Computed values

Q: What does r²SCAN give for orthorhombic In₂AlP₂Sb (Imm2)?
A: The calculated band gap is 0.75 eV.

Task: estimate the PBEsol result for trigonal InGaP₂ (P3m1) (-4.5% isotropic strain within the (0001) plane).
Answer: lattice strain perpendicular to the (0001) planes 2.271 %

Q: What does r²SCAN+rVV10 give for orthorhombic FeBi (Cmcm) (remark: not the ground state)?
A: The net magnetization is 0.00 Bohr magnetons per atom.

Q: What does CHGNet 0.3.0 (machine-learned potential) give for WP (P-6m2)?
A: The lowest optical phonon frequency at Γ (imaginary shown as negative) is 251.9 cm^-1.

Task: estimate the PBE result for ScGa3Al2N6 (Cm) (+1.5% uniaxial strain along [100]).
Answer: strain energy Es 1.780 meV/atom and uniaxial stress (tension positive) 3.296 GPa

Task: estimate the PBEsol result for trigonal AlBN₂ (P3m1) (at 4 GPa) (remark: without LO-TO splitting).
Answer: top zone-centre optical mode 1034 cm^-1

Task: estimate the HSE06 result for LaCoAsO (P4/nmm) (at 4 GPa).
Answer: calculated band gap 0.00 eV
Measurements on LaCoAsO (P4/nmm) at ambient pressure find a band gap of 0 eV (metallic, no gap).

Task: estimate the r²SCAN result for cubic Y₃ScCu₄ (Im-3m).
Answer: calculated band gap 0.00 eV

Q: What does r²SCAN+rVV10 give for orthorhombic Zr₂MoRu₃Si₃ (Amm2)?
A: The calculated band gap is 0.00 eV.

Q: What does PBE+D3(BJ) give for a two-dimensional crystal of In₆TeSSe₄ (remark: doubtful)?
A: The electron affinity is 4.12 eV.

Task: estimate the PBEsol result for Ga2NAs (P3m1) (+2.4% biaxial strain in the (0001) plane, other dimensions held).
Answer: strain energy Es 12.24 meV/atom and mean biaxial stress (tension positive) 4.712 GPa

Q: What does r²SCAN give for hexagonal TiGe (P6₃/mmc) (initial structure: P63/mmc)?
A: The calculated band gap is 0.00 eV.

Q: What does PBEsol give for monoclinic Sn₅Ge₃ (Cm) (Cm configuration, 75% heteroatomic pairs)?
A: The density of states N(E) averaged over approximately EF ± 0.2 eV is 0.069 states/eV per atom.

Task: estimate the LDA result for trigonal MoSSe (P3m1) (in the HfSSe lattice).
Answer: average Fermi velocity 1.654 10⁵ m/s

Q: What does PBEsol give for TiMoN2 (Pmm2)?
A: The density ρ is 7.443 g/cm3, the average nearest-neighbour interatomic distance is 2.128 Å, the unit cell dimension a is 2.749 Å, the lattice parameter b is 2.842 Å, the lattice parameter c is 4.906 Å and the ⟨dNN⟩ (Ti site, 6-fold coordination) is 2.133 Å.

Task: estimate the PBEsol result for rhombohedral elemental bismuth (R-3m).
Answer: cell volume per atom 34.4 A^3/atom
Measurements on Bi (R-3m) find a volume of 34.99 Å³/atom (4 K, diffraction).

Task: estimate the PBE result for trigonal RbLiCu₂Te₂ (P-3m1).
Answer: average electron effective mass 0.13 mₑ

Q: What does GFN1-xTB (tight binding) give for face-centered cubic metallic silver?
A: The cell volume per atom is 18.9 A^3/atom.
Experimentally, it has a volume of 16.87 Å³/atom (diffraction).

Task: estimate the vdW-DF2 result for CdI2-type hafnium(IV) selenide (remark: without LO-TO splitting).
Answer: top zone-centre optical mode 194 cm^-1

Q: What does r²SCAN+D3(BJ)-ATM give for B4 magnesium monosulfide (remark: without LO-TO splitting)?
A: The top zone-centre optical mode is 347 cm^-1.
In the lab, MgS (Fm-3m) shows a highest zone-centre phonon of 240 cm⁻¹ (infrared spectroscopy).

Q: What does LDA give for SmTe (Fm-3m)?
A: The net magnetization is 2.95 Bohr magnetons per atom.

Q: What does PET-MAD-S 1.6 (machine-learned potential) give for Li4AgCuP2 (R3m)?
A: The VRH shear modulus G is 30.84 GPa, the E_VRH is 79.72 GPa, the elastic stiffness c11 is 121.8 GPa, the elastic stiffness c12 is 47.45 GPa, the elastic stiffness c13 is 19.11 GPa and the elastic stiffness c33 is 161.4 GPa.

Task: estimate the PBE result for CuAu-I ordered InGaAs₂ (remark: doubtful).
Answer: VRH shear modulus G 28.91 GPa, E_VRH 73.53 GPa, elastic stiffness c11 93.58 GPa, elastic stiffness c12 27.03 GPa, elastic stiffness c13 39.53 GPa and elastic stiffness c33 83.58 GPa

Q: What does PBEsol give for rhombohedral zinc silicon nitride (R3m)?
A: The Debye temperature derived from elastic moduli is 666.7 K.